DFT results

When Ba2AlInO5 (space group Fmm2) is calculated with PBEsol+D3(BJ) (remark: doubtful: it includes the strain energy of another functional's geometry), the formation energy from the elements is -2.59 eV/atom. We ran PET-MAD-S 1.6 (machine-learned potential) on Ca2Cu2In (space group Immm) and found that its arithmetic mean of the Voigt and Reuss shear moduli is 23.94 GPa, its Hill-averaged Young's modulus is 62.22 GPa, its Poisson's ratio (Voigt–Reuss–Hill average) is 0.299, its polycrystalline longitudinal sound velocity is 4.165 km/s, its transverse elastic wave velocity in the polycrystal is 2.229 km/s and its elastic Debye temperature θD is 263.7 K. We ran GGA-PBEsol on Sr3CaLi2 (space group P4/mmm) and found that its formation energy from the elements is 0.02 eV/atom. We ran LDA on TaVN2 (space group P31m) (on the lattice of TaNbN2) (remark: doubtful) and found that its DOS within ~0.4 eV of EF is 0.315 states/eV per atom. When Co2C (space group Pnnm) (-2.4% uniaxial strain along [100]) is calculated with MACE-MPA-0 (machine-learned potential) (remark: without LO-TO splitting), the ω_max(Γ) is 503 cm^-1. We ran HSE on Zn3Ga2 (space group P-3m1) and found that its formation energy from the elements is 0.14 eV/atom. When Co2PdPt5 (space group I4/mmm) (+1.2% uniaxial strain along [001]) is calculated with LDA (VWN), the DOS within ~0.2 eV of EF is 1.493 states/eV per atom, the spin polarization P close to the Fermi level is -47.15 % and the largest on-site spin moment is 1.940 μ_B. When Ga2AlN2P (space group Imm2) (+1% biaxial strain in the (100) plane) is calculated with HSE, the a-axis lattice constant is 3.370 Å, the length of lattice vector b is 10.23 Å, the cell parameter along the c axis is 4.837 Å, the density is 4.489 g cm⁻³, the mean distance to the closest neighbouring atom is 2.001 Å and the shortest Ga–neighbor distance in the first coordination shell is 1.978 Å. We ran MACE-MPA-0 (machine-learned potential) on LuTaN2 (space group P63/mmc) (remark: without LO-TO splitting) and found that its ω_max(Γ) is 675 cm^-1. We ran HSE06+D3 on LuScO2BrCl (space group Pmm2) and found that its mean atomic volume is 21.2 Å3/atom. We ran PET-OMat-S (machine-learned potential) on Zr4Pt3NiGe4 (space group R3m) and found that its mean atomic volume is 19.2 Å3/atom. When Ti2TaWN2 (space group P4mm) is calculated with TM, the DOS within ~0.2 eV of EF is 0.904 states/eV per atom. When CdHg2ZnS3Se (space group Pm) is calculated with HSE, the density is 6.256 g cm⁻³, the mean distance to the closest neighbouring atom is 2.473 Å, the a-axis lattice constant is 6.755 Å, the length of lattice vector b is 4.116 Å, the cell parameter along the c axis is 7.200 Å and the conventional-cell β is 90.40 degrees. We ran TM on In2CH2 (space group P-3m1) and found that its mean atomic volume is 16.1 Å3/atom. When WMoRhAg (space group Pmmm) is calculated with WC, the DOS within ~0.2 eV of EF is 0.941 states/eV per atom and the avg. Fermi velocity vF is 3.420 10⁵ m/s. We ran HISS on EuZn2GaSi (space group I4mm) and found that its DOS within ~0.2 eV of EF is 0.186 states/eV per atom, its spin polarization P close to the Fermi level is -4.13 % and its largest on-site spin moment is 6.976 μ_B. Measurements on GaAs0.6P0.4 (alloy, F-43m) find a band gap of 1.91 eV (300 K). When Ga5P2As3 (space group I-4m2) is calculated with HSE, the calculated VBM–CBM gap is 1.80 eV. We ran vdW-DF-cx on Cs2SeS2 (space group Cmc21) and found that its mean atomic volume is 33.2 Å3/atom. When CdZnIn4O8 (space group R3m) (+1.6% biaxial strain in the (0001) plane, other dimensions held) is calculated with GGA-PBEsol, the wavenumber of the lowest-lying optical phonon at the Brillouin zone centre (negative if imaginary) is 73.62 cm^-1. We ran LDA on La2NiCuC (space group P4/mmm) (remark: doubtful: it includes the strain energy of another functional's geometry) and found that its formation energy from the elements is -0.09 eV/atom. When InGaN2 (space group R-3m) (on the lattice of ScGaN2) is calculated with GGA-PBEsol, the wavenumber of the lowest-lying optical phonon at the Brillouin zone centre (negative if imaginary) is 154.4 cm^-1. When Cd6S3SeTe2 (space group P3m1) is calculated with r²SCAN, the electron effective mass is 0.10 m_e. When Li6AsP (space group P-3m1) (2 + 2 superlattice) is calculated with GGA-PBEsol, the bulk modulus K is 39 GPa. We ran HSE on CdHe2SnF6 (space group Fm-3m) and found that its mean atomic volume is 14.8 Å3/atom. When PtPbBiO6 (space group P312) is calculated with HSE, the second-order elastic constant C33 is 108.7 GPa, the second-order elastic constant C44 is 54.18 GPa, the Poisson's ratio (Voigt–Reuss–Hill average) is 0.294, the polycrystalline longitudinal sound velocity is 4.373 km/s, the transverse elastic wave velocity in the polycrystal is 2.361 km/s and the elastic Debye temperature θD is 327.9 K. When In3Al2P2As3 (space group R3m) is calculated with GGA-PBEsol, the wavenumber of the lowest-lying optical phonon at the Brillouin zone centre (negative if imaginary) is 34.47 cm^-1. We ran v2-sregTM on Ga3Al2N4P (space group R3m) (+0.5% biaxial strain in the (10-10) plane) and found that its DOS within ~0.2 eV of EF is 0.070 states/eV per atom. When VMo2 (space group P-3m1) is calculated with LDA+SOC, the DOS within ~0.2 eV of EF is 0.580 states/eV per atom and the avg. Fermi velocity vF is 6.218 10⁵ m/s. When tungsten semicarbide (W2C) (space group I4/mcm) is calculated with TM, the DOS within ~0.2 eV of EF is 0.554 states/eV per atom. When MgAcGeBr (space group R-3m) is calculated with DD-PBE0, the calculated VBM–CBM gap is 1.46 eV. When MgPb2SnS4 (space group P2/m) (-1.2% uniaxial strain along [100]) is calculated with r²SCAN, the largest Mg–ligand distance in the first coordination shell is 2.742 Å and the strain averaged over the two transverse directions is 0.355 %. When Sc2PN (space group P4/mmm) (at 4.5 GPa) is calculated with optB88-vdW, the DOS within ~0.2 eV of EF is 0.075 states/eV per atom.